First-principles data

Ba5P4 (Cmce) by SevenNet-0+D3(BJ) (machine-learned potential) => cell volume per atom 31.7 Å3/atom [expt.: Ba5P4 (Pnma): volume 32.10 Å³/atom (diffraction)]
Cu3SbTe4 (I-42m), +2% biaxial strain in the (001) plane by PET-OMat-S (machine-learned potential) => cell volume per atom 28.8 Å3/atom
Cd5S3SeTe (R3m), under 4 GPa pressure by PBEsol => cell volume per atom 20.6 Å3/atom
Ga3Al3As4Sb2 (P3m1) by PET-OMAD-S (machine-learned potential) => cell volume per atom 24.8 Å3/atom